Computed values

Task: estimate the r2SCAN meta-GGA result for Cs2K4Zn2O5 (space group C2/m).
Answer: calculated energy band gap 2.2 eV

Task: estimate the HSE06 hybrid DFT result for VP₄ (vanadium tetraphosphide) (space group C2/c).
Answer: calculated energy band gap 1.0 eV

Q: What does HSE06 hybrid DFT give for Bi1 In1 Sn3 (space group P2₁/m)?
A: The calculated energy band gap is 0.0 eV.

Q: What does HSE06 hybrid DFT give for Ba4 F10 K1 (space group I4/m)?
A: The calculated energy band gap is 0.0 eV.

Q: What does HSE06 hybrid DFT give for Mg1 O3 Zn2 (space group Immm)?
A: The calculated energy band gap is 3.5 eV.
Measurements on Mg1 O3 Zn2 (alloy, P63mc) find a band gap of 3.99 eV (film, optical transmission).

Q: What does r2SCAN meta-GGA give for Cu1 V1 Zn1 (space group I4mm)?
A: The calculated energy band gap is 0.0 eV.

Task: estimate the GW (G0W0 from r2SCAN) result for TiVO3 (space group R-3).
Answer: calculated energy band gap 0.9 eV

Q: What does HSE06 hybrid DFT give for C₇H₃BaNO₄ (space group C2/c)?
A: The calculated energy band gap is 4.5 eV.

Task: estimate the r2SCAN meta-GGA result for BiCuIrO5 (space group Cc).
Answer: calculated energy band gap 0.0 eV

Task: estimate the HSE06 hybrid DFT result for Ag4Cu3F10 (space group I4/mmm).
Answer: calculated energy band gap 0.8 eV

Q: What does r2SCAN+rVV10 give for Sr2AgAuSb2 (space group P-6m2)?
A: The calculated energy band gap is 0.0 eV.

Task: estimate the HSE06 hybrid DFT result for O6 Rh1 Ru2 (space group P321).
Answer: calculated energy band gap 0.7 eV